DFT results

formula	space group	case	experiment	functional	result
2H-WSe$_{2}$	-	-	volume = 20.26 Å³/atom (diffraction)	GFN1-xTB (tight binding)	atomic volume 18.8 Å³/atom
orthorhombic SnSi$_{3}$C$_{2}$Ge$_{2}$	Pmm2, no. 25	+2.4% biaxial strain in the (100) plane	-	GGA-PBEsol	atomic volume 16.8 Å³/atom
tetragonal Sr$_{2}$TiSnO$_{6}$	P4/m, no. 83	-	-	GGA-PBEsol	theoretical lowest direct bandgap 3.203 eV
hexagonal Mn$_{2}$AsP$_{2}$	P6$_{3}$/mmc, no. 194	-	-	DFT-LDA	density of states N(E) averaged over approximately E$_{F}$ ± 0.2 eV 0.726 states/eV per atom
GeBiSbTe4	No. 8	-	GeBiSbTe4 (trigonal, R-3m): band gap = 0.2 eV	optB88-vdW	theoretical band gap E$_{g}$ 0.30 eV
YLuTa2O8	C2	+2.4% biaxial strain in the (001) plane	-	GGA-PBE	atomic volume 12.7 Å³/atom
hexagonal TaP	P$\bar{6}$m2, no. 187	-0.75% biaxial strain in the (11-20) plane	-	GGA-PBEsol	atomic volume 15.4 Å³/atom
3R-AgNiO$_{2}$	-	-1.6% uniaxial strain along [11-20]	unstrained AgNiO2 (R-3m): volume = 11.45 Å³/atom (diffraction)	GGA-PBE	atomic volume 11.7 Å³/atom
NiHgAsBr	P3m1	-	-	GGA-PBEsol	density of states N(E) averaged over approximately E$_{F}$ ± 0.2 eV 0.298 states/eV per atom; avg. Fermi velocity v$_{F}$ 5.930 10⁵ m/s
tetragonal AlBN$_{2}$	P$\bar{4}$m2, no. 115	-1% biaxial strain in the (110) plane	-	GGA-PBEsol	lowest ω$_{opt}$(Γ) (< 0 if imaginary) 421.2 cm-1; average high-frequency dielectric constant 4.835; direction-averaged n(0) 2.199
monoclinic TaPt$_{3}$S$_{6}$Se$_{2}$	P2/m, no. 10	-1% biaxial strain in the (100) plane	-	PBE+D3(BJ)	atomic volume 18.8 Å³/atom
monoclinic Mg$_{2}$GeSiO$_{6}$	Cc, no. 9	+4.5% shear strain between [100] and [010]	-	PBE+D3(BJ)	hole conductivity effective mass (directional harmonic mean) 3.917 m0